crystal, symmetry, system, functional, remark, calculated bandgap energy [eV], experiment
In3Al3NP5, No. 156, -, GGA-PBEsol, -, 0.00, -
zincblende MgTe, -, "ε = +2% along [110], all other strain components zero", DSH, -, 3.56, unstrained MgTe (F-43m): band gap = 3.67 eV (2 K)
MgBiS2I, No. 12, -, GGA-PBEsol, -, 1.72, -
GeAs2Te4, No. 166, -, LDA, doubtful: the gap is so narrow that the bands may be crossed or inverted, 0.08, -
BaIrPdO6, No. 149, (0001) in-plane biaxial strain of -0.8%, HSE, -, 1.53, -
Sr2CdAsSb, No. 36, (010) in-plane biaxial strain of +1.5%, optB88-vdW, -, 0.31, -
Zr2Nb2CN, P2/m, -, HSE, -, 0.00, -
Ti2N, No. 166, fixed Mo2N cell, PBEsol+DMFT, -, 0.00, -